DFT-LDA run on lithium niobate (LiNbO3) (C2/m, no. 12) finished: theoretical smallest direct gap = 3.512 eV; vs measured: LiNbO3 (R3c): smallest direct gap 4.0 eV (single crystal, 298 K, direct transition)
PET-OMAD-S (machine-learned potential) run on NaAg2SbS4 (I-42m, no. 121) finished: elastic constant C44 = 11.24 GPa, Poisson's ratio (Hill average) = 0.404, longitudinal speed of sound in a polycrystal = 3.487 km/s, transverse speed of sound in a polycrystal = 1.401 km/s, elastic Debye temperature = 162.7 K
PBE+D3(BJ) run on delafossite silver indium oxide (R-3m, no. 166), biaxially strained by +1% in the (0001) plane finished: theoretical smallest direct gap = 0.976 eV; vs measured: unstrained AgInO2 (3-layer polytype, R-3m): smallest direct gap 3.0 eV (powder, diffuse reflectance)
DFT (PBE) run on Rb3NbO8 (I-42m), -1.5% biaxial strain in the (100) plane finished: volume = 17 Å³/atom